DFT results

## NiAl2 (space group No. 12)
PBEsol results
N(E) within ~0.2 eV of EF: 0.339 states/eV per atom

## beta-LiPb
PBEsol results
V/N: 21.5 A^3/atom
observed: volume 21.84 Å³/atom (diffraction)

## rock-salt ZrN
revPBE results
C44: 119.8 GPa
isotropic Poisson ratio (VRH): 0.246
polycrystalline longitudinal sound velocity: 7.847 km/s
transverse acoustic velocity vT in polycrystalline form: 4.554 km/s
Debye temperature derived from elastic moduli: 652.9 K
observed: C44 138 GPa (rock salt), Poisson's ratio 0.25, Debye temperature 515 K (B1, calorimetric, computed per mole of metal atoms, not per mole of all atoms, low-temperature specific heat)

## rhombohedral CdSnO3, -1.5% strain applied along the [0001] axis
LDA results
theoretical smallest direct gap: 1.294 eV
observed: unstrained CdSnO3 (ilmenite, R-3): band gap 3.07 eV

## AlB3N4 (space group Pmm2)
PBE0@PBE results
theoretical VBM–CBM gap: 4.65 eV

## L12 Pt3Zn
PBE results
V/N: 15.2 A^3/atom
observed: volume 14.75 Å³/atom (diffraction)

## Ni2AlFe (space group P4/mmm)
r²SCAN results
net spin moment: 0.98 μB per atom

## Na2TaNbO6 (space group No. 146), shear strain of +2.25% between the [1-100] and [0001] directions
PBEsol results
nearest-neighbor distance averaged over all atoms: 1.994 Å
shortest Ta–neighbor distance in the first coordination shell: 1.913 Å
first-shell Ta bond distance (max.): 2.098 Å

## ordered W0.25Mo0.75Te2 (space group No. 25), (010) in-plane biaxial strain of -1%
rev-vdW-DF2 results
lattice constant a: 3.510 Å
b-axis lattice constant: 14.24 Å
c: 6.080 Å
mass per unit volume: 8.157 g/cm3
nearest-neighbor distance averaged over all atoms: 2.728 Å
shortest Te–neighbor distance in the first coordination shell: 2.727 Å

## TaTi2Al6 (space group No. 21)
r²SCAN results
first-shell Ta bond distance (max.): 2.905 Å

## MgPbS2 (space group No. 123)
PET-OMat-S (machine-learned potential) results
ΔHf: -0.81 eV atom⁻¹

## CuCl (space group No. 141), +2.4% strain applied along the [100] axis
PBEsol results
theoretical VBM–CBM gap: 1.43 eV
observed: unstrained CuCl (F-43m): band gap 3.4 eV